Within r2SCAN+U, RuZrCu$_{2}$O$_{6}$ (#73) is found to have an average volume per atom of 11.3 Å³ per atom.

Within r2SCAN+U, AgTiO2 (C2/m) is found to have a ΔH$_{f}$ of -2.41 eV atom⁻¹.

Cu$_{2}$Ge$_{2}$Te$_{3}$ (#144) was studied in r2SCAN+rVV10, where its net magnetization equals 0.00 μB/atom.

In the lab, BiOF (P4/nmm) shows a volume of 14.66 Å³/atom (diffraction). Within DFT (r2SCAN), bismuthyl fluoride (#146) is found to have an average volume per atom of 22.0 Å³ per atom.

BiW (#64) was studied in r2SCAN+rVV10, where its net magnetization equals 0.00 μB/atom.

Within LDA against the same mixture, LaCo4B (P6/mmm) (compare: mixture) is found to have a LDA energy relative to the mixture of competing phases of -5 meV per atom.

Within r2SCAN+rVV10, MnSb$_{2}$Se$_{5}$ (#2) is found to have a D$_{calc}$ of 5.47 g/cm3, an E$_{compound}$ − E$_{competing}$ phases of 29 meV per atom, a cohesive energy E$_{c}$ of 3.23 eV atom⁻¹ and a N(E$_{F}$) of 0.06 per eV per atom.

Within r2SCAN+U+rVV10, CoCuBi$_{2}$O$_{6}$ (#11) is found to have a ΔH$_{f}$ of -1.15 eV atom⁻¹.

AuFeZnSe$_{3}$ (#16) was studied in r2SCAN+rVV10, where its highest magnetic moment on any atom equals 3.64 Bohr magnetons, its net magnetization equals 0.00 T, its abs((N_↑ − N_↓)/(N_↑ + N_↓)) at E$_{F}$ equals 0.00 % and its FM stabilisation energy against the most favourable competing order equals -216 meV per magnetic atom.

TmFeRh2 (Fm-3m) was studied in DFT (r2SCAN) (remark: 4f moments left out), where its highest magnetic moment on any atom equals 3.54 Bohr magnetons, its net magnetization equals 0.81 T, its abs((N_↑ − N_↓)/(N_↑ + N_↓)) at E$_{F}$ equals 72 % and its FM stabilisation energy against the most favourable competing order equals 76 meV per magnetic atom.

In2SnO4 (Pc) was studied in r2SCAN+rVV10, where its net magnetization equals 0.00 μB/atom.

Within RPBE against the same structure relaxed again, carbon dioxide (#122) (compare: structure) is found to have a RPBE energy above the lower-energy polymorph in the attempt's report of 671 meV per atom.

Within DFT (r2SCAN), CrY$_{6}$Ge (#38) is found to have a D$_{calc}$ of 4.70 g/cm3, an E$_{compound}$ − E$_{competing}$ phases of 72 meV per atom, a cohesive energy E$_{c}$ of 4.25 eV atom⁻¹ and a N(E$_{F}$) of 0.93 per eV per atom.

SiSeF8 (P1) was studied in r2SCAN+rVV10, where its ΔH$_{f}$ equals -2.61 eV atom⁻¹.

Within r2SCAN+U, MnAlO$_{5}$B (#14) is found to have a D$_{calc}$ of 4.25 g/cm3 and an E$_{compound}$ − E$_{competing}$ phases of 36 meV per atom.

Within r2SCAN+U+rVV10, MoW$_{2}$O$_{7}$ (#4) is found to have a D$_{calc}$ of 8.15 g/cm3, an E$_{compound}$ − E$_{competing}$ phases of 37 meV per atom and a N(E$_{F}$) of 0.07 per eV per atom.